Computed values

Experimentally, NbSiAs (P4/nmm) has a = 3.491, c = 7.899 Å. Calculations on NbSiAs (space group P4/nmm) with DFT (r2SCAN) yield a cell length a of 3.502 angstrom and a unit-cell edge length c of 7.915 angstrom.